Calculated properties

DFT (PBEsol) run on cubic Sr2TiSnO6 in #225 finished: calculated band gap = 3.18 eV
HSE06@PBE run on high quartz (SiO2), uniaxial strain ε = +0.75% along [1-100] finished: calculated band gap = 7.44 eV; vs measured: unstrained SiO2 (amorphous): band gap 8.9 eV (approximate)
r2SCAN+SOC run on rock-salt YSe in Fm-3m, +2.4% biaxial strain in the (001) plane, other dimensions held finished: calculated band gap = 0.00 eV; vs measured: unstrained YSe (Fm-3m): band gap 0 eV (a metal, no gap)
GW (G0W0@PBE) run on rhombohedral KNbO3 finished: calculated band gap = 3.46 eV
DFT (PBEsol) run on Au5PdSn6 in P-3m1 finished: calculated band gap = 0.00 eV
DFT (r2SCAN) run on monoclinic ordered CdSe0.25S0.25Te0.5 in #10 finished: calculated band gap = 0.00 eV
DFT (PBEsol) run on cubic Rb2BiNbO6 in #225 finished: calculated band gap = 0.17 eV
HSEsol run on K2CdSiSe4 in I-4, +1% uniaxial strain along [110] finished: calculated band gap = 2.81 eV
GW (G0W0@PBE) run on zinc-blende GaAs in F-43m, +1.5% shear strain between [110] and [001] finished: calculated band gap = 0.93 eV; vs measured: unstrained GaAs (sphalerite, F-43m): band gap 1.42 eV (298 K)
DFT (PBEsol) run on cubic NdS in #225, +2% biaxial (001) strain at constant perpendicular cell length finished: calculated band gap = 0.00 eV; vs measured: unstrained NdS (NaCl type, Fm-3m): band gap 0 eV (a metal, no gap)
GW (G0W0@PBE) run on monoclinic HfSSe in #11, uniaxial strain ε = +0.8% along [001] finished: calculated band gap = 1.29 eV
r2SCAN+D3(BJ) run on Bi4SeTe5 in Cm, at 4 GPa finished: calculated band gap = 0.00 eV
GFN1-xTB (tight binding) run on Mo3S5Te, 2D sheet, isotropic in-plane strain of +0.5% finished: calculated band gap = 1.23 eV
HSE03 run on cubic K2CuSbBr6 in #225 finished: calculated band gap = 0.93 eV
hybrid DFT (HSE06) run on ScAgSe2 in P212121, on the lattice of LuAgSe2 finished: calculated band gap = 1.80 eV
DFT (PBEsol) run on 1:2 ordered perovskite Ba3CaTa2O9 finished: calculated band gap = 3.22 eV
hybrid DFT (HSE06) run on PbSbAsO6 in P312, -1.2% biaxial strain in the (0001) plane finished: calculated band gap = 3.40 eV
hybrid DFT (HSE06) run on trigonal Ge2Y2Te5 in #164 finished: calculated band gap = 1.27 eV
HSE06@PBE run on monoclinic Pb7S6Se in #12, uniaxial strain ε = +2% along [001] finished: calculated band gap = 0.64 eV
DFT-LDA run on trigonal CoPd3Cu2Sn6 in #164, at the lattice parameters of CoAg3Cu2Sn6 finished: calculated band gap = 0.00 eV
HSE06@PBE run on orthorhombic ordered In0.5Al0.5Sb0.5As0.5 in #25 finished: calculated band gap = 0.78 eV
DFT (PBE) run on ScMn6Sn6 in P6/mmm finished: calculated band gap = 0.00 eV
MS2 run on tetragonal CaMgTi2O6 in #121 finished: calculated band gap = 2.73 eV
optB88-vdW run on tetragonal Cu2ZnSiSe4 in #82 finished: calculated band gap = 0.38 eV; vs measured: Cu2ZnSiSe4 (orthorhombic, wurtzite-derived, Pmn21): band gap 2.2 eV
GW (G0W0@PBEsol) run on hexagonal KBr in #194 finished: calculated band gap = 6.97 eV; vs measured: KBr (Fm-3m): band gap 7.4 eV
r2SCAN+rVV10 run on RuCu2Co2 in I4/mmm finished: calculated band gap = 0.00 eV
DFT (PBEsol) run on Si5Ge3Sn2 in R3m, at 2 GPa finished: calculated band gap = 0.00 eV
DFT-LDA run on RhCu3 in Cmmm, -1.5% biaxial strain in the (001) plane finished: calculated band gap = 0.00 eV
HSEsol run on tetragonal VOF3 in #113 finished: calculated band gap = 5.13 eV
SCAN run on orthorhombic Pb2BiVO6 in #38 finished: calculated band gap = 1.42 eV
GW (G0W0@PBE) run on MoSeTe in C2/m finished: calculated band gap = 0.82 eV
DFT (PBE) run on rhombohedral LiFePO4 in #148 (remark: not the ground state) finished: calculated band gap = 0.00 eV